DFT results

| Compound | Space group | System | experiment | Method | Volume per atom [Å3/atom] |
|---|---|---|---|---|---|
| rock-salt CdS | - | - | CdS (F-43m): volume 24.81 Å³/atom (diffraction) | r2SCAN meta-GGA | 20.3 |
| Pd9AlIn2 | Immm | under biaxial strain of +2.4% in the (001) plane | - | PET-MAD-S 1.6 (machine-learned potential) | 15.8 |
| Sr2K2NiO2Se2 | I4/mmm | - | - | DFT (PBEsol) | 20.2 |
| TaNiIr2 | I-4m2 | - | - | HSE06 hybrid DFT | 14.0 |
| orthorhombic SiS2 | Ibam | - | volume 24.96 Å³/atom (diffraction) | rVV10 | 24.4 |
| HfTiSe4 | P2/m | - | - | DFT-LDA | 21.5 |
| Ag4Al3 | Immm | - | - | PET-OMAD-S (machine-learned potential) | 16.1 |
| anti-CdCl2-type Y2C | - | - | volume 22.71 Å³/atom (diffraction) | HSE06 hybrid DFT | 23.1 |
| ordered Al1.5Ga0.5S2Se | Cm | - | - | HSE06 hybrid DFT | 24.8 |
| Cu2InAuSn2 | P-4m2 | - | - | BLYP | 22.9 |
| CuYTe2 | I-42d | - | - | r2SCAN+SOC | 33.2 |
| PdSe | P42/mmc | under 1.5 GPa pressure | PdSe (P42/mbc) at ambient pressure: volume 19.50 Å³/atom (153 K, diffraction) | r2SCAN meta-GGA | 21.5 |
| ordered Cd0.25Zn0.75Se0.75Te0.25 | Cm | - | - | HSE06 hybrid DFT | 26.0 |
| Rb2TeO3 | P321 | under biaxial strain of -0.75% in the (0001) plane | unstrained Rb2TeO3 (C2/m): volume 22.73 Å³/atom (diffraction) | HISS | 22.7 |
| GeSbSe3 | R-3 | uniaxial strain ∥ [1-100]: -0.5% | - | rVV10 | 27.6 |
| Y2ScCu2AgO6 | C2 | - | - | DFT-LDA | 14.2 |